First-principles data

At the PET-OMat-S (machine-learned potential) level, β-AgLi (No. 221) (remark: without LO-TO splitting) shows a highest zone-center phonon frequency of 307 cm⁻¹.

According to LDA, L10 MnGa (at 6 GPa) (remark: without LO-TO splitting) has a highest zone-center phonon frequency of 303 cm⁻¹.

According to Tersoff (force field), ordered Ge0.7Si0.3 (No. 160) (remark: without LO-TO splitting) has a highest zone-center phonon frequency of 499 cm⁻¹.

At the PBE level, Na3Cl2Br (No. 187) (remark: without LO-TO splitting) shows a highest zone-center phonon frequency of 233 cm⁻¹.

According to PET-MAD-S 1.6 (machine-learned potential), Ga2S2Se (Imm2) (-1.2% biaxial strain in the (100) plane) (remark: without LO-TO splitting) has a highest zone-center phonon frequency of 338 cm⁻¹.

At the PBE level, InAl2AsP2 (Cm) (remark: without LO-TO splitting) shows a highest zone-center phonon frequency of 424 cm⁻¹.

According to SevenNet-l3i5 (machine-learned potential), PbCdSe2 (No. 160) (remark: without LO-TO splitting) has a highest zone-center phonon frequency of 160 cm⁻¹.

According to MACE-MPA-0 (machine-learned potential), BiSbTe3 (No. 62) (remark: doubtful: it relaxed to a cell whose proportions differ from the given one's by over 8%; without LO-TO splitting) has a highest zone-center phonon frequency of 158 cm⁻¹. Experiment gives BiSbTe3 (alloy, R-3m) a highest zone-centre phonon of 155.5 cm⁻¹ (Raman).